Calculated properties

Task: estimate the PET-OMat-S (machine-learned potential) result for the neutral W vacancy in Al5W2 (space group No. 127) (supercell size: 42 atoms, chemical potential limit: W-rich).
Answer: ΔEf 1.12 eV

Task: estimate the r2SCAN meta-GGA result for Hf at the Ti position (next to 12 Co, 2 Ta and 2 Ti) in Co8TaTi3 (space group No. 115) (1 out of 6) (remark: doubtful).
Answer: mean density of states in a window of roughly ±0.4 eV centred on EF 1.076 states/eV per atom, spin polarization near EF -19.38 %, total magnetic moment per cell 17.97 μB and highest spin moment of any atom 1.523 μB

Task: estimate the HSE06 hybrid DFT result for CoRh2 (10-10) (space group No. 164) (d_slab = 4.6 Å).
Answer: E_vac − EF 4.51 eV

Q: What does r2SCAN meta-GGA give for the neutral Pd vacancy (next to 12 Pd) in Pd7Rh (space group No. 225) (32-atom simulation cell)?
A: The average displacement of first-nearest-neighbor atoms away from the defect site is -0.045 Å and the maximum atomic displacement in the host lattice is 0.045 Å.

Task: estimate the PET-MAD-S 1.6+D3(BJ) (machine-learned potential) result for SnZn2GeS6 (space group No. 146).
Answer: bulk modulus B 48 GPa

Q: What does r2SCAN meta-GGA give for a neutral Ga vacancy (site 1 of 3) in InGa5P6 (space group P-4m2) (24-atom cell, from the pure elements)?
A: The ΔEf is 4.82 eV.

Task: estimate the HSE06 hybrid DFT result for CoCrO4 (cobalt(II) chromate) (space group No. 63).
Answer: atomic volume 12.1 Å^3/atom
In the lab, it shows a volume of 11.92 Å³/atom (diffraction).

Q: What does DFT (PBEsol) give for Te at a substitutional site (site 2 of 3) in open-framework elemental silicon (Si24) (1 out of 36)?
A: The lattice parameter along the a axis is 3.887 Å, the b-axis lattice constant is 10.74 Å, the c is 12.61 Å, the average distance from the dopant site to its 4 nearest neighbors is 2.665 Å and the volume change per atom is 1.598 %.